Computed values

ordered Mg0.1Cd0.1Zn0.8Se (Pm) was studied in PBEsol, where its calculated energy band gap equals 1.14 eV.

Within PBEsol, ordered In0.5Ga0.5Te0.5Se0.5 (Ima2) is found to have a calculated energy band gap of 0.00 eV.

Within HSE06@PBE, a nanosheet of berndtite (tin disulfide) (P-3m1) (1L) is found to have a calculated energy band gap of 2.37 eV. When SnS2 (P-3m1) is measured, the band gap is 2.27 eV (monolayer).

The (1 1 0) facet of germanium-IV (7.4 Å layer with hydrogen surface passivation) was studied in PBE, where its calculated energy band gap equals 0.56 eV.

The (11-20) facet of ordered Ga0.5Al0.5As (R3m) (4.0 Å thin film) was studied in HSE06, where its calculated energy band gap equals 2.48 eV.

Within HSE06@PBE, a nanosheet of In4Ga2Se5S (Cm) (1L) is found to have a calculated energy band gap of 2.45 eV.

The (0 1 0) facet of ordered Sn0.5Ge0.5N (Ima2) (3.8 Å thin film) was studied in HSE06+D3(BJ), where its calculated energy band gap equals 1.77 eV.

Within revPBE, the (0 1 0) facet of PtNiGeSi (Pmc21) (18.0 Å thin film) is found to have a calculated energy band gap of 0.00 eV.

Sr2TiSnO6 (Fm-3m) was studied in GW (G0W0 from PBE), where its calculated energy band gap equals 4.84 eV.

Within HSE06@PBE, Na2AgAs (Cmcm) is found to have a calculated energy band gap of 1.23 eV.

The (0 1 0) facet of Fe3NiSi2 (Amm2) (5.8 Å thin film) was studied in PBEsol, where its calculated energy band gap equals 0.00 eV.

Within r²SCAN, the (10-10) facet of Hf3CN2 (P6322) (9.4 Å thin film) is found to have a calculated energy band gap of 0.00 eV.

Within PBEsol, the (11-20) facet of Ge3C (P63mc) (3.7 Å thin film) is found to have a calculated energy band gap of 0.17 eV.

The (100) surface of TiNiGe2 (Pmn21) (9.8 Å film) was studied in PBE, where its calculated energy band gap equals 0.00 eV.

Within PBEsol, the (100) surface of α-CsHF2 (I4/mcm) (6.1 Å film) is found to have a calculated energy band gap of 6.43 eV.

Within HSE06, the (10-10) facet of wurtzite boron nitride (8.8 Å thin film) is found to have a calculated energy band gap of 5.17 eV. In the lab, bulk BN (hexagonal layered, P63/mmc) shows a band gap of 6.08 eV (two-photon excitation spectroscopy).